Calculated properties

## BCo₂ (No. 140), ε_biax = +3% in the (001) plane
GGA-PBE results
volume: 9 Å³/atom
lab value: unstrained BCo2 (I4/mcm): volume = 8.85 Å³/atom (diffraction)

## Al₃NO₃ (No. 166)
GGA-PBEsol results
lowest optical phonon at the zone centre (negative if imaginary): 225.4 cm⁻¹
mean electronic relative permittivity: 3.642

## MoNTa (No. 129)
LDA results
remark: doubtful: it includes the strain energy of another functional's geometry
formation energy: -1.1 eV/atom

## L11 CuNi, ε_biax = +2% in the (0001) plane
WC results
mean Fermi velocity: 3.295 10⁵ m/s
largest spin moment on one atom: 0.000 μB